With DFT-LDA, we obtain for SnSSe in P6$_3$mc, hexagonal (ε$_{biax}$ = -0.8% in the (0001) plane) a volume of 22.8 Å³/atom.
Calculations on ZnTe in F-43m (-0.8% biaxial strain in the (001) plane) with DFT (PBEsol) yield a volume of 27.7 Å³/atom. When unstrained ZnTe (F-43m) is measured, the volume is 28.22 Å³/atom (diffraction).
With r2SCAN meta-GGA, we obtain for GaCdInO$_4$ in R3m, rhombohedral a volume of 12.7 Å³/atom.
With PET-MAD-S 1.6 (machine-learned potential), we obtain for HfZr$_4$CN$_4$ in R3m, rhombohedral (ε$_{biax}$ = +1.5% in the (0001) plane) a volume of 12.5 Å³/atom.
Calculations on InBSb$_2$ in P-4m2, tetragonal with DFT (PBEsol) yield a volume of 25.4 Å³/atom.
With GFN1-xTB (tight binding), we obtain for SnGe$_3$ in P6$_3$mc, hexagonal (+1.5% strain applied along the [0001] axis) a volume of 26.3 Å³/atom.
Calculations on Ga7AlN2As6 in R3m with MACE-MPA-0 (machine-learned potential) yield a volume of 20.4 Å³/atom.
With EAM (force field), we obtain for purple plague (AuAl$_2$) in Fm-3m, cubic (-1.6% strain applied along the [001] axis) a volume of 19.9 Å³/atom. Experiment gives unstrained AuAl2 (Fm-3m) a volume of 18.00 Å³/atom (diffraction).
With r2SCAN meta-GGA, we obtain for La$_2$AlTaO$_7$ in Cmmm, orthorhombic a volume of 14.3 Å³/atom.
With PET-OMat-S (machine-learned potential), we obtain for MoHg6 in Fm-3m a volume of 23.0 Å³/atom.
With GFN1-xTB (tight binding), we obtain for AlGaP$_2$ in Pmm2, orthorhombic a volume of 21.9 Å³/atom.
Calculations on Ag$_4$CuAl$_5$ in P-6m2, hexagonal with revPBE yield a volume of 16.7 Å³/atom.
With DFT (PBEsol), we obtain for Nb6InPb in Pm-3 a volume of 18.4 Å³/atom.
With DFT (PBEsol), we obtain for Al$_2$NP in P3m1, trigonal a volume of 14.9 Å³/atom.
Calculations on NaLaTi$_2$O$_6$ in Pmm2, orthorhombic (P = 2.5 GPa) with DFT-LDA yield a volume of 11.1 Å³/atom.
With PET-OMat-S (machine-learned potential), we obtain for BeCdSi$_2$P$_4$ in I-4, tetragonal (P = 16 GPa) a volume of 16.6 Å³/atom.
Calculations on BiSbSeTe$_2$ in C2/m, monoclinic with PET-OMAD-S+D3(BJ) (machine-learned potential) yield a volume of 28.9 Å³/atom.
With PBE+U, we obtain for Gd$_3$ZrBi$_5$ in P6$_3$/mcm, hexagonal a volume of 29.0 Å³/atom.
With PET-OMAD-S (machine-learned potential), we obtain for Ba$_2$CaReS$_6$ in I4/m, tetragonal (-2% strain applied along the [001] axis) a volume of 23.8 Å³/atom.
With PET-OMat-S+D3(BJ) (machine-learned potential), we obtain for MgSnN$_2$ in P3m1, trigonal a volume of 14.1 Å³/atom.
With r2SCAN meta-GGA, we obtain for Li$_2$CdGe in Fm-3m, cubic a volume of 16.4 Å³/atom.
With DFT (PBE), we obtain for PtPd$_3$SiGe$_3$ in Pm, monoclinic (ε$_{biax}$ = -1% in the (001) plane) a volume of 16.1 Å³/atom.
With PET-OMAD-S (machine-learned potential), we obtain for In$_3$GaSb$_4$ in P-43m, cubic a volume of 33.0 Å³/atom.
Calculations on SnSi$_2$Ge$_3$ in Imm2, orthorhombic (ε$_{biax}$ = -1.2% in the (001) plane) with SevenNet-0 (machine-learned potential) yield a volume of 23.8 Å³/atom.